First-principles data

| formula | space group | system | method | remark | result | measured |
|---|---|---|---|---|---|---|
| KRhSe2 | R-3m | - | r²SCAN-L | - | formation energy from the elements -0.82 eV atom⁻¹ | - |
| HfS3 (hafnium trisulphide) | P21/m | under uniaxial strain of +1.5% in the [010] direction | HSE06+D3 | - | computed minimum direct band gap 2.061 eV; strain energy Es 2.089 meV/atom; uniaxial stress (+ tensile, − compressive) 2.254 GPa | HfS3 (monoclinic ZrSe3-type, P21/m): smallest direct gap = 2.3 eV (nanostructure, UV-vis-NIR absorption) |
| HfAu3S4 | P-43m | - | vdW-DF2 | without LO-TO splitting | ω_max(Γ) 308 1/cm | - |
| BeHgCdTe3 | Imm2 | - | SevenNet-0 (machine-learned potential) | - | cell volume per atom 31.2 Å³/atom | - |
| GeSi5N8 | F-43m | at 4 GPa | PET-OMAD-S (machine-learned potential) | - | κl,avg (300 K) 89.01 W/mK; mean phonon thermal conductivity κph at room temperature, excluding phonon-isotope scattering 96.38 W/mK | - |
| AlPbP | P3m1 | - | DFT (PBEsol) | - | cell volume per atom 25.3 Å³/atom | - |
| rhombohedral BiAlO3 | R3c | [1-100]–[11-20] shear strain: +6.75% | DFT (PBEsol) | - | ε(0) 53.8 | unstrained BiAlO3 (rhombohedral, R3c): static permittivity = 94.2 (ceramic, 298 K) |
| GaSiCN | P3m1 | - | r2SCAN meta-GGA | - | stiffness matrix element C33 513.3 GPa; stiffness matrix element C44 122.3 GPa; Hill-averaged Poisson ratio 0.208; calculated Vickers hardness (empirical relation) 23.00 GPa; longitudinal sound velocity vl (polycrystalline) 9.309 km s⁻¹; polycrystalline transverse sound velocity 5.652 km s⁻¹ | - |
| Cd2Be4S5Se | R3m | - | r2SCAN meta-GGA | - | formation energy from the elements -0.94 eV atom⁻¹ | - |
| Cd3MnSe4 | R3m | - | r²SCAN+rVV10 | not the ground state | computed E_gap 0.60 eV | - |
| TaMnIrNi | Pmmm | at the lattice parameters of VMnIrNi | MACE-MPA-0 (machine-learned potential) | - | lowest q = 0 optical phonon frequency ν_opt (minus sign if imaginary) 116.7 1/cm | - |
| Rb4HCl2Br | P2/m | - | LDA (VWN) | - | computed E_gap 3.09 eV | - |
| BaHgS2 | R-3m | - | rMS-RPBEl | - | formation energy from the elements -1.21 eV atom⁻¹ | - |
| LaYO3 (lanthanum yttriate) | P-3m1 | pressurized to 2.5 GPa | DFT (PBEsol) | - | lowest q = 0 optical phonon frequency ν_opt (minus sign if imaginary) 76.66 1/cm; κl,avg (300 K) 4.158 W/mK; lattice thermal conductivity perpendicular to the c axis at room temperature 4.135 W/mK; lattice thermal conductivity κL along c at room temperature 4.206 W/mK; mean phonon thermal conductivity κph at room temperature, excluding phonon-isotope scattering 4.160 W/mK | - |
| Cs2AgI | P4/mmm | - | SevenNet-l3i5 (machine-learned potential) | - | formation energy from the elements -0.74 eV atom⁻¹ | - |
| Ti3Cu2Al | P4/mmm | - | DFT (PBEsol) | - | electron-phonon resistivity at 300 K 28.7 micro-ohm cm | - |
| Ta2W3C2N3 | P3m1 | - | SOGGA11 | - | cell volume per atom 10.6 Å³/atom | - |
| MgPd2As | Fm-3m | - | DFT-LDA | - | cell volume per atom 15.0 Å³/atom | - |
| Hf2ZnIn | P4/mmm | - | rev-vdW-DF2 | doubtful: it includes the strain energy of another functional's geometry | formation energy from the elements -0.18 eV atom⁻¹ | - |
| Ga3AlAs3Sb | R3m | - | HISS+SOC | - | computed minimum direct band gap 0.710 eV | - |
| ordered Sn2Se1.5S1.5 | P2/m | - | HSE06 hybrid DFT | - | computed E_gap 0.00 eV | - |
| Ta2Se3 | P21/m | biaxial ε∥ = +1.2%, (100) plane | DFT (PBEsol) | without LO-TO splitting | ω_max(Γ) 279 1/cm | - |
| FeSi-type PtAl | - | - | vdW-DF3-opt1 | - | density of electronic states g(E) within roughly 0.2 eV on either side of the Fermi level 0.227 states/eV per atom | - |
| Ta4GaInC2 | P-6m2 | - | SOGGA | - | density of electronic states g(E) within roughly 0.2 eV on either side of the Fermi level 0.388 states/eV per atom | - |